Simulation summary

Calculations on B2 AgMg in Pm-3m, No. 221 with DFT-r2SCAN yield a volume of 18.0 Å³/atom. When it is measured, the volume is 18.16 Å³/atom (diffraction).
Calculations on monoclinic InHfTi2N4 in P2/m, No. 10 (strained +6.75% in shear between [001] and [010]) with DFT-r2SCAN yield a mean distance to the nearest neighbour of 2.155 Å, a shortest distance from N to its first shell of neighbours of 2.129 Å and a longest distance from N to its first shell of neighbours of 2.306 Å.
Calculations on orthorhombic CrSi2 (chromium disilicide) in Fddd, No. 70 with SevenNet-0 (machine-learned potential) yield a formation energy of -0.41 eV/atom. Experiment gives CrSi2 (P6222) a formation enthalpy of -23 kcal/mol (298 K).
Calculations on hexagonal CaGaAsO in P6_3mc, No. 186 with DFT-r2SCAN yield an electron effective mass of 0.29 m_e.
Calculations on monoclinic Pb6SnS3Se4 in Cm, No. 8 with DFT-HSE06 yield a calculated smallest direct gap of 0.462 eV.
With DFT-PBEsol, we obtain for orthorhombic Ti5Al in Cmmm, No. 65 (+0.8% isotropic strain within the (001) plane) (remark: doubtful: the average over energy may be far from the value at the Fermi level itself, and can even change the other way) a density of states within about 0.2 eV of the Fermi level of 1.265 states/eV per atom.
Calculations on tetragonal WNi4 in I4/m, No. 87 with DFT-r2SCAN yield a volume of 11.4 Å³/atom. Measurements on WNi4 (I4/m) find a volume of 11.67 Å³/atom (diffraction).
Calculations on Cs2NbO3F in I4mm (on the lattice of Rb2NbO3F) with LAK yield a calculated band gap of 2.18 eV.